First-principles data

Measurements on HgS (F-43m) find a volume of 25.05 Å³/atom (diffraction). According to DFT (PBE), hexagonal mercury(II) sulfide [#186] has a volume of 27.0 Å³ per atom.
At the DFT-LDA level, monoclinic Mo$_4$SSe$_5$Te$_2$ [#6] (-0.75% uniaxial strain parallel to [010]) (remark: doubtful) shows an electron effective mass of 0.54 electron masses.
At the DFT (r2SCAN) level, hexagonal ZnIn$_2$GeO$_6$ [#187] (keeping the ZnIn$_2$SnO$_6$ lattice) shows a calculated band gap of 0.00 eV.
According to DFT (PBEsol), trigonal SnSiC$_2$ [#156] (-3% uniaxial strain parallel to [0001]) has a hole mass (harmonic mean over directions) of 0.489 m_e, an energy relative to the unstrained cell of 15.33 meV/atom and a uniaxial stress, positive in tension of -12.31 GPa.